Computed values

According to HSE06, Cu3AsS4 in Pmn21 has a theoretical smallest direct gap of 0.683 eV. Measurements on it find a smallest direct gap of 1.44 eV (optical and photocurrent spectra).

According to PBEsol, a sheet of SnSe (+3% biaxial strain in its plane) has an energy relative to the unstrained cell of 14.13 meV/atom and a mean in-plane stress, positive in tension of 1.624 N/m.

According to r2SCAN, ordered AlSb₀.₂₅As₀.₇₅ in P4̄3m, no. 215 (+0.75% (001) biaxial strain) (remark: without LO-TO splitting) has a top optical phonon of 391 cm-1.

According to optB88-vdW, WSSe in P6̄m2, no. 187 has a theoretical band gap of 0.73 eV. Experimentally, WSSe (P3m1) has an optical gap of 1.84 eV (film, 1 layer, photoluminescence band centre).

According to LDA, SnGe6Pb in P3m1 (+2.25% biaxial strain in the (0001) plane) has a lattice constant a of 4.236 Å, a lattice constant c of 13.56 Å, a density of 6.000 g/cm³, a mean distance to the nearest neighbour of 2.527 Å, a shortest distance from Sn to its first shell of neighbours of 2.606 Å and a longest distance from Sn to its first shell of neighbours of 2.648 Å.

At the optB88-vdW level, orthorhombic RuB₂ shows a lowest optical phonon at the zone centre (negative if imaginary) of 124.8 cm⁻¹.

According to rSCAN, AlAsO4 in P3221 (on the lattice of AlPO4) (remark: doubtful) has a hole mass (harmonic mean over directions) of 4.212 m_e.

At the PBE level, PtNi₂GeSi₂ in Pmm2, no. 25 (at 4 GPa) shows a density of states within about 0.4 eV of the Fermi level of 0.275 states/eV per atom.

At the PBE+U level, Ba₄EuTi₂N₆ in P1̄, no. 2 shows an energy of formation of -1.23 eV/atom.

At the MACE-MPA-0 (machine-learned potential) level, a sheet of ScSbSe₂Te (in-plane ε_xx = ε_yy = +0.5%) (remark: without LO-TO splitting) shows a top optical phonon of 267 cm-1.

According to PBEsol, a sheet of P (uniaxially strained by +1.6% along a shortest lattice vector, transverse dimensions unchanged) has an electron affinity of 4.17 eV.

According to PBEsol, WTiSi₂ in Imm2, no. 44 (uniaxial ε_[001] = +1%, ε_⊥ = 0) has a mean distance to the nearest neighbour of 2.567 Å, a shortest distance from W to its first shell of neighbours of 2.564 Å and a longest distance from W to its first shell of neighbours of 3.086 Å.